Computed values

Au by DFT-PBE → volume 18.0 Å³ per atom [measured: volume = 16.96 Å³/atom (diffraction)]
hexagonal Ga2Sn (space group P6_3/mmc) by DFT-PBEsol → energy of formation 0.04 eV per atom
rhombohedral Co3Sn2S2 (space group R-3m) by DFT-r2SCAN → largest spin moment on one atom 0.427 μB [measured: ordered moment = 0.33 μB (rhombohedral shandite, single crystal, for Co, 10 K, SQUID hysteresis loop)]
trigonal HfMoTiO6 (space group P3m1) by DFT-PBEsol (remark: doubtful: the gap is so narrow that the bands may be inverted) → mean electron mass 1.11 electron masses
rhombohedral TlSbO3 (space group R-3) by r²SCAN+rVV10 → hole mass (harmonic mean over directions) 0.819 m_e
Ba2VNbO6 (space group P4/mmm), -0.75% uniaxial strain along [001] by DFT-PBEsol → mean transverse strain 0.165 %
wurtzite Si0.5Ge0.5, -0.75% axial strain in the [1-100] direction by PET-MAD-S 1.6 (machine-learned potential) (remark: without LO-TO splitting) → top optical phonon 415 cm⁻¹ [measured: Si0.5Ge0.5 (diamond-type random alloy, Fd-3m): highest zone-centre phonon = 490 cm⁻¹ (film, 300 K, Raman scattering)]
YInN2 (space group R-3m), at 4.5 GPa by AM05 → theoretical smallest direct gap 2.146 eV
Bi2YAlO6 (space group P4/mmm) by DFT-PBE (remark: doubtful: it includes the strain energy of another functional's geometry) → energy of formation -1.71 eV per atom
monoclinic Ta5NbV2C8 (space group P2/m) by PET-MAD-S 1.6 (machine-learned potential) → lowest optical phonon at the zone centre (negative if imaginary) 66.11 cm⁻¹
orthorhombic Cu2NiSnS4 (space group Fmm2) by DFT-r2SCAN → density of states within about 0.4 eV of the Fermi level 0.594 states/eV per atom
tetragonal Mg2SnSiN4 (space group I-4) by PET-OMAD-S (machine-learned potential) → shear modulus (Hill average) 70.70 GPa, Young's modulus (Hill average) 182.9 GPa, elastic constant C11 220.6 GPa, elastic constant C12 101.8 GPa, elastic constant C13 127.1 GPa, elastic constant C33 175.6 GPa
tetragonal LaBiScAlO6 (space group I-4) by DFT-PBE (remark: doubtful: it includes the strain energy of another functional's geometry) → energy of formation -2.68 eV per atom
orthorhombic K2Te3 (space group Pnma) by DFT-PBEsol → volume 36.5 Å³ per atom [measured: volume = 38.32 Å³/atom (diffraction)]
CeOTe (space group F-43m) by DFT-HSE06 → theoretical band gap 1.56 eV
monoclinic ordered In0.25Ga0.75N (space group Pc) by DFT-PBE → hole mass (harmonic mean over directions) 0.305 m_e
monoclinic PdN6H12O4 (space group C2/m), +3.6% biaxial strain parallel to (001), zero out-of-plane strain by rev-vdW-DF2 → theoretical band gap 0.00 eV
trigonal MoReTe4 (space group P-3m1) by MACE-MPA-0 (machine-learned potential) (remark: doubtful: it includes the strain energy of another functional's geometry) → energy of formation -0.04 eV per atom
tetragonal BaFe2S4 (space group I4/m), -1.5% axial strain in the [001] direction by MACE-MPA-0 (machine-learned potential) → energy relative to the unstrained cell 1.514 meV/atom, uniaxial stress, positive in tension -1.602 GPa
monoclinic InSc2BN4 (space group Cm) by DFT-PBE → density 3.918 g/cm³, mean distance to the nearest neighbour 1.790 Å, lattice constant a 11.67 Å, lattice constant b 3.602 Å, lattice constant c 6.326 Å, β of the conventional cell 120.0 °
rhombohedral SnSi4CGe4 (space group R3m), pressure: 2 GPa by DFT-PBEsol → volume 19.8 Å³ per atom
ZrGeSi2O8 (space group C2/m) by DFT-PBEsol → volume 9.5 Å³ per atom
MnFePtNi9 (space group P4mm), +2.4% shear strain between [110] and [001] by PET-OMat-S (machine-learned potential) → energy relative to the unstrained cell 2.511 meV/atom, shear stress 2.937 GPa
A15 Mo3Ge (space group Pm-3n) by DFT-r2SCAN → density 9.928 g/cm³, mean distance to the nearest neighbour 2.543 Å, lattice constant a 4.940 Å, mean distance from the Mo site to its 14 nearest neighbours 2.871 Å [measured: density = 9.7 g/cm³ (cubic), a = 4.93 Å (cubic)]
orthorhombic NiSi (space group Pmmn), pressure: 8 GPa by DFT-PBE → volume 11.2 Å³ per atom [measured: NiSi (Pnma) at ambient pressure: volume = 12.15 Å³/atom (diffraction)]
rhombohedral Pb4C3Ge (space group R3m) by DFT (LDA) (remark: doubtful: it includes the strain energy of another functional's geometry) → energy of formation 1.32 eV per atom
monoclinic CaMgZn4As4 (space group P2/m), biaxial ε∥ = -3.6%, (001) plane by PBEsol+D3(BJ) → energy relative to the unstrained cell 21.65 meV/atom, mean in-plane stress, positive in tension -5.324 GPa
monoclinic TaVO5 (space group P2_1/m), biaxial ε∥ = +2.4%, (001) plane by DFT-PBEsol (remark: doubtful) → energy relative to the unstrained cell 8.976 meV/atom
rock-salt GeS (space group Fm-3m) by DFT (LDA) → volume 18.5 Å³ per atom [measured: GeS (Pnma): volume = 20.48 Å³/atom (diffraction)]
Fe2OS (space group P-6m2), at 10 GPa by AM05 (remark: doubtful) → mean Fermi velocity 2.053 10⁵ m/s
trigonal WMoC (space group P3m1), -1.5% axial strain in the [1-100] direction by WC → theoretical band gap 0.00 eV
wurtzite InAs (space group P6_3mc) by optB88-vdW (remark: doubtful) → elastic constant C44 18.69 GPa, Poisson's ratio (Hill average) 0.301, Vickers hardness (empirical estimate) 3.343 GPa, longitudinal speed of sound in a polycrystal 3.844 km/s, transverse speed of sound in a polycrystal 2.053 km/s, elastic Debye temperature 219.8 K [measured: InAs (F-43m): Poisson's ratio = 0.28 (polycrystal), microindentation hardness = 3.84 GPa, longitudinal speed of sound = 4.2 km/s, transverse speed of sound = 2.35 km/s, Debye temperature = 249 K (bulk value)]